Simulation summary

Formula	Space group	Case	Functional	Remark	Result	expt.
MgScRuCu	No. 216	-	DFT-PBEsol	-	formation energy per atom -0.2 eV/atom	-
K5AuO2Te	P4/mmm	-	DFT-PBEsol	-	V/N 29 Å³/atom	-
Y3AlN	No. 221	-	PET-OMAD-S (machine-learned potential)	without LO-TO splitting	highest-frequency Γ mode without LO–TO splitting 419 1/cm	-
ScTaO4 (scandium tantalate)	No. 119	-1.5% uniaxial strain along [001]	DFT (r2SCAN)	-	softest optical mode frequency at q = 0 (negative if unstable) 101.7 1/cm; directionally averaged lattice thermal conductivity κ_L at 300 K 14.63 W/(m·K); lattice contribution to the thermal conductivity normal to the c axis at 300 K 19.57 W/(m·K); lattice thermal conductivity parallel to c (300 K) 4.753 W/(m·K); κ_l,avg (300 K, no isotope scattering) 14.64 W/(m·K)	-
SrSnO3	R-3c	-	MACE-MPA-0 (machine-learned potential)	-	formation energy per atom -2.4 eV/atom	-
Be2Zn2TeS3	No. 8	-	hybrid DFT (HSE06)	-	formation energy per atom -0.9 eV/atom	-
Y2Se2Te	No. 71	-	DFT (LDA)	-	softest optical mode frequency at q = 0 (negative if unstable) 36.35 1/cm	-
Al5N3P2	No. 160	-	DFT (r2SCAN)	-	ρ 2.840 g/cm³; mean nearest-neighbour distance 2.005 angstrom; cell length a 3.375 angstrom; lattice parameter c 42.48 angstrom; average Al-site bond length (first coordination sphere) 2.057 angstrom	-
H4NF	P-43m	-	SevenNet-0 (machine-learned potential)	-	softest optical mode frequency at q = 0 (negative if unstable) 186.7 1/cm	-
CuSiAsS	No. 160	-	DFT (LDA)	doubtful: the gap is so narrow that the bands may be crossed or inverted	theoretical smallest valence-to-conduction band gap at the same k-point 0.194 eV	-
WPdNi4	F-43m	-	hybrid DFT (HSE06)	-	theoretical electronic band gap 0.0 eV	-
ScSO	No. 64	-	DFT-PBEsol	-	shear sound speed (polycrystalline) 3.825 km s⁻¹; elastic-constant Debye temperature T_D 532.2 K	-
KRuO3	P21/m	-	optPBE-vdW	-	net magnetic moment μ 0.2 μB per atom	-
Ca2SF2	No. 164	-	GW (G0W0@HSE06)	-	theoretical electronic band gap 6.0 eV	-
Sc3Te2Se	No. 164	-4.5% uniaxial strain along [0001]	DFT (r2SCAN)	-	softest optical mode frequency at q = 0 (negative if unstable) 101.9 1/cm	-
Na2PtSe2	No. 36	+2.4% uniaxial strain along [010], other dimensions held	DFT-PBEsol	-	E(ε) − E(0) 1.762 meV per atom; longitudinal stress in uniaxial tension (+) or compression (−) 1.019 GPa	-
ScHfB4	Immm	-	SevenNet-l3i5 (machine-learned potential)	-	softest optical mode frequency at q = 0 (negative if unstable) 173.5 1/cm	-
YAlB	Cmcm	-	PET-OMat-S (machine-learned potential)	-	softest optical mode frequency at q = 0 (negative if unstable) 86.13 1/cm	-
GaAl3P2As2	No. 35	-	DFT-PBEsol	-	ω_max(Γ) of the simulation cell 417.8 1/cm	-
LaSc2NC2	P-3m1	-	WC	-	density of states within about 0.2 eV of the Fermi energy 0.951 states/eV per atom	-
TaB2 (tantalum diboride)	No. 141	-	DFT-PBEsol	-	product of resistivity and electron mean free path in the ab plane 5.838 10⁻¹⁶ Ω m²; (ρλ)_c 6.586 10⁻¹⁶ Ω m²; Poisson's ratio (Hill) 0.224; polycrystalline P-wave velocity 7.011 km s⁻¹; shear sound speed (polycrystalline) 4.182 km s⁻¹; elastic-constant Debye temperature T_D 662.0 K	TaB2 (P6/mmm): Debye temperature 545 K
CaSiN2 (calcium silicon nitride)	No. 122	-	DFT (r2SCAN)	-	bulk elastic modulus 151 GPa	-
Ag2SrCdCl6	No. 146	-	hybrid DFT (HSE06)	-	theoretical electronic band gap 3.8 eV	-
LiAsF6 (lithium hexafluoroarsenate)	No. 225	on the lattice of LiPF6	PET-MAD-S 1.6 (machine-learned potential)	without LO-TO splitting	highest-frequency Γ mode without LO–TO splitting 737 1/cm	unstrained LiAsF6 (R-3): highest zone-centre phonon 712 cm⁻¹ (powder, infrared absorption)